Computed values

Sc3IrO6 (R-3) was studied in r2SCAN, where its cell length a equals 8.880 angstrom, its unit cell dimension c equals 10.40 angstrom, its ρ_calc equals 5.934 g/cm^3 and its mean nearest-neighbor separation equals 2.068 angstrom.
C14H14B2N2O12Pt (P-1) (at 3 GPa) was studied in r²SCAN+D3(BJ), where its cell length a equals 3.338 angstrom, its b-axis lattice constant equals 9.897 angstrom, its unit cell dimension c equals 12.10 angstrom, its ρ_calc equals 2.668 g/cm^3, its mean nearest-neighbor separation equals 1.148 angstrom and its shortest C–X distance (X in the first shell) equals 1.076 angstrom.
Hg2Ge2PAs3 (C2) (-0.5% biaxial strain in the (001) plane) was studied in r2SCAN, where its cell length a equals 8.332 angstrom, its b-axis lattice constant equals 11.20 angstrom, its unit cell dimension c equals 8.403 angstrom, its ρ_calc equals 6.796 g/cm^3, its mean nearest-neighbor separation equals 2.447 angstrom and its shortest As–X distance (X in the first shell) equals 2.429 angstrom.
Within r²SCAN+D3(BJ), CH2ClI (Pna21) is found to have a cell length a of 8.005 angstrom, a b-axis lattice constant of 4.654 angstrom, a unit cell dimension c of 21.27 angstrom, a ρ_calc of 2.956 g/cm^3, a mean nearest-neighbor separation of 1.435 angstrom and a shortest Cl–X distance (X in the first shell) of 1.767 angstrom. Experimentally, it has a = 7.967, b = 4.87, c = 21.351 Å (180 K, diffraction, on the paper's own axes).
Within r2SCAN, CoPtSi (P4/nmm) (-2.25% uniaxial strain along [001]) is found to have a cell length a of 3.608 angstrom, a unit cell dimension c of 5.773 angstrom, a ρ_calc of 12.46 g/cm^3, a mean nearest-neighbor separation of 2.280 angstrom, a shortest Si–X distance (X in the first shell) of 2.250 angstrom and a maximum distance from Si to its first-shell neighbors of 2.658 angstrom.
Within r2SCAN, GaAl4P4Sb (R3m) is found to have a cell length a of 3.960 angstrom, a unit cell dimension c of 48.74 angstrom, a ρ_calc of 3.186 g/cm^3 and a mean nearest-neighbor separation of 2.391 angstrom.
Within HSE06, GaB4As3PSb (P1) (at 3 GPa) is found to have a cell length a of 4.972 angstrom, a b-axis lattice constant of 6.038 angstrom, a unit cell dimension c of 6.051 angstrom, a ρ_calc of 5.378 g/cm^3, a mean nearest-neighbor separation of 2.067 angstrom and a shortest B–X distance (X in the first shell) of 1.965 angstrom.
TiSn3S8 (R-3m) (+2% biaxial strain in the (11-20) plane) was studied in r2SCAN, where its cell length a equals 7.464 angstrom, its unit cell dimension c equals 17.84 angstrom, its ρ_calc equals 3.882 g/cm^3, its mean nearest-neighbor separation equals 2.521 angstrom, its shortest Ti–X distance (X in the first shell) equals 2.481 angstrom and its maximum distance from Ti to its first-shell neighbors equals 2.491 angstrom.